First-principles data

Experimentally, NaMnO2 (C2/m) has an ordered moment of 2.92 μB (for Mn). Calculations on monoclinic sodium manganese dioxide (P2/c) with HISS yield a maximum atom-resolved spin moment of 3.478 Bohr magnetons.